Computed values

SrYO$_{2}$ (strontium yttrium oxide) (space group #166); r2SCAN meta-GGA; net magnetic moment μ: 0.0 μ_B/atom
EuPtTiTe$_{5}$ (europium platinum titanium telluride) (space group #6); r2SCAN meta-GGA; atomic volume: 30 Å³ per atom
WB$_{2}$ (tungsten boride) (space group #166); r2SCAN meta-GGA; atomic volume: 10 Å³ per atom; vs lab value: WB2 (P6/mmm): volume 8.03 Å³/atom (diffraction)
intermetallic TiCoRhIn (space group #216); r2SCAN meta-GGA; calculated band-gap energy: 0.0 eV
intermetallic MnCuBi (space group #129); r2SCAN meta-GGA; calculated band-gap energy: 0.0 eV
MgZr$_{2}$O$_{2}$N$_{2}$ (space group #216); HSE06 hybrid DFT; calculated band-gap energy: 3.4 eV
FeNiB (iron nickel boride) (space group #69); r2SCAN meta-GGA; net magnetic moment μ: 0.8 μ_B/atom
V$_{6}$OsSi (vanadium osmium silicide) (space group #200); r2SCAN meta-GGA; net magnetic moment μ: 0.0 μ_B/atom
Cs$_{2}$SrSnI$_{6}$ (cesium strontium tin iodide) (space group #11); r2SCAN meta-GGA; net magnetic moment μ: 0.0 μ_B/atom
MgB$_{2}$O$_{4}$ (space group #82); r2SCAN meta-GGA; atomic volume: 8 Å³ per atom
LiYZrON$_{2}$ (space group #44); r²SCAN+rVV10; bulk modulus K: 159 GPa
cubic BaBiO$_{3}$ (space group #225); r2SCAN meta-GGA; shear modulus of elasticity: 61 GPa; Young modulus: 156 GPa
Rb₂Pt₃TiI₆Cl₆ (space group P-1, no. 2), (2 1 2) face; r2SCAN meta-GGA; γ$_{surf}$: 0.1 J m-2
Fe$_{5}$B$_{3}$ (iron boride) (space group #140); r²SCAN with spin-orbit coupling in second variation; r2SCAN orbital moment on the atom with the largest magnetic moment: 0.039 μ_B
Mg$_{2}$NF (space group #164); r2SCAN meta-GGA; atomic volume: 12 Å³ per atom; vs lab value: Mg2NF (I41/amd): volume 11.00 Å³/atom (diffraction)
Sc$_{2}$Te$_{2}$Se (space group #12); r²SCAN+rVV10; atomic volume: 28 Å³ per atom
ZnTiN$_{2}$ (zinc titanium nitride) (space group #122), reaction: uptake_O2; the RPA on a reaction (on r²SCAN's orbitals, with some energies from r²SCAN) (remark: with the correction of another form of a product); exothermicity of O$_{2}$ uptake (RPA): 6.41 eV per molecule
RePdP$_{2}$ (rhenium palladium phosphide) (space group #14); r²SCAN+rVV10; net magnetic moment μ: 0.0 μ_B/atom
CaMnAl2O6 (space group R-3m); r²SCAN+U; formation energy: -2.7 eV atom⁻¹
CoTiO$_{3}$F (space group #9); HSE06 hybrid DFT; mean altermagnetic spin-splitting energy calculated with the HSE06 hybrid functional: 0.077 eV
Ra2BaIrO6 (space group I4/m); r2SCAN meta-GGA; formation energy: -2.2 eV atom⁻¹
Y$_{2}$Ti$_{2}$Si$_{3}$ (yttrium titanium silicide) (space group #11); r2SCAN meta-GGA; atomic volume: 20 Å³ per atom
La$_{2}$Yb$_{2}$Te$_{5}$ (lanthanum ytterbium telluride) (space group #26); r²SCAN+rVV10 (remark: the magnetic order is undecided); net magnetic moment μ: 0.0 μ_B/atom
intermetallic Ti$_{5}$CuSn$_{2}$ (space group #140); DFT (PBEsol) (remark: the magnetic order is undecided); largest local moment: 0.25 μ_B; saturation magnetization: 0.00 T; modulus of the electron spin polarization P(E$_{F}$): 0.00 %; energetic preference for ferromagnetism over the lowest-lying alternative ordering: -1 meV per magnetic atom
Sr2Mn(CO3)F5 (space group P21/c); r²SCAN+U (remark: the magnetic order is undecided); largest local moment: 3.34 μ_B; saturation magnetization: 0.29 T; energetic preference for ferromagnetism over the lowest-lying alternative ordering: 0.0 meV per magnetic atom
CaSi2Sb (space group C2/m); r2SCAN meta-GGA; formation energy: -0.3 eV atom⁻¹
YNiRuIrPdZn (space group #14); r2SCAN meta-GGA; density: 10.79 g/cm3; E$_{compound}$ − E$_{competing}$ phases: 85 meV/atom; E$_{coh}$ per atom: 5.09 eV atom⁻¹; N(E$_{F}$): 0.68 per eV per atom
Zr(CO$_{3}$)$_{2}$ (space group #43); r²SCAN+rVV10; formation energy: -2.2 eV atom⁻¹
RbBaNbO$_{4}$ (rubidium barium niobium oxide) (space group #129); G0W0 from r²SCAN; calculated minimum direct gap minus fundamental gap from G0W0, excluding exciton binding: 0.23 eV
Al$_{2}$C (aluminum carbide) (space group #164); r2SCAN meta-GGA; density: 2.67 g/cm3; E$_{compound}$ − E$_{competing}$ phases: 92 meV/atom; E$_{coh}$ per atom: 5.01 eV atom⁻¹; N(E$_{F}$): 0.10 per eV per atom
Ag$_{2}$RhSiSe$_{5}$ (space group #11); r²SCAN+rVV10; density: 5.85 g/cm3; E$_{compound}$ − E$_{competing}$ phases: 56 meV/atom; E$_{coh}$ per atom: 3.73 eV atom⁻¹
Ni3InN (space group Pm-3m); r2SCAN meta-GGA; net magnetic moment μ: 0.0 μ_B/atom